rhombohedral CsGeBr3 (R3m): theory against experiment

Highest zone-center phonon (calculated without LO-TO splitting). In the lab it is 160 cm⁻¹ (powder, unpolarised Raman). Calculations give 94.91 cm⁻¹ with DFT-PBEsol, 169.1 cm⁻¹ with DFT-r2SCAN, 160 cm⁻¹ with r2SCAN+rVV10 and 174.2 cm⁻¹ with DFT-PBE.

Lattice constant c. In the lab it is 9.998 Å (powder X-ray diffraction). Calculations give 9.738 Å with vdW-DF3-opt2, 10.25 Å with DFT-HSE06, 9.567 Å with DFT-PBEsol, 9.815 Å with rev-vdW-DF2, 9.328 Å with DFT (LDA), 10.34 Å with vdW-DF2, 9.815 Å with HSEsol, 9.816 Å with PBE+D3, 10.28 Å with DFT-PBE, 9.767 Å with HSE06+D3, 9.987 Å with r2SCAN+D4, 10.09 Å with DFT-r2SCAN, 10.36 Å with PBE0 and 9.918 Å with r2SCAN+D3.

Lattice constant a. In the lab it is 7.905 Å (powder X-ray diffraction) and 7.899 Å (powder X-ray diffraction). Calculations give 7.613 Å with DFT (LDA), 7.827 Å with HSEsol, 7.912 Å with r2SCAN-L, 8.029 Å with DFT-PBE, 8.02 Å with PBE0, 8.017 Å with DFT-HSE06, 7.94 Å with DFT-r2SCAN, 7.853 Å with SCAN, 8.108 Å with vdW-DF2, 7.885 Å with rVV10, 7.806 Å with vdW-DF3-opt2, 7.857 Å with r2SCAN+D3, 7.958 Å with revTPSS and 7.739 Å with DFT-PBEsol.